DFT results

r2SCAN50 gives nitrogen (N) (space group P4_2/mnm, tetragonal) a calculated smallest direct gap of 13.39 eV. In experiments on N2 (Pa-3), the optical gap is 8.5 eV (film, 6 K, VUV absorption).